Calculated properties

| formula | symmetry | system | measured | method | volume [Å³/atom] |
|---|---|---|---|---|---|
| Mg$_3$HgS$_2$Se$_2$ | P3m1 | -1% isotropic strain within the (11-20) plane | - | MACE-MPA-0 (machine-learned potential) | 25.9 |
| Zn$_2$STe | P3m1 | -1.5% isotropic strain within the (11-20) plane | - | PBEsol | 23.1 |
| Cd$_4$Te$_3$S | Cm | - | - | r2SCAN+rVV10 | 32.1 |
| MoW$_3$O$_{12}$ | Amm2 | under uniaxial strain of -1% in the [100] direction | - | PBEsol | 13.9 |
| Li$_2$NF | P-6m2 | pressure: 5 GPa | - | PET-OMat-S (machine-learned potential) | 8.5 |
| VHf$_2$TiSi$_4$ | Pmmm | - | - | PBEsol | 15.2 |
| Cu3Au-type MnNi$_3$ | - | - | volume 11.60 Å³/atom (diffraction) | PBEsol | 10.8 |
| PI$_3$ | R-3 | under uniaxial strain of -1% in the [1-100] direction | - | rev-vdW-DF2 | 36.6 |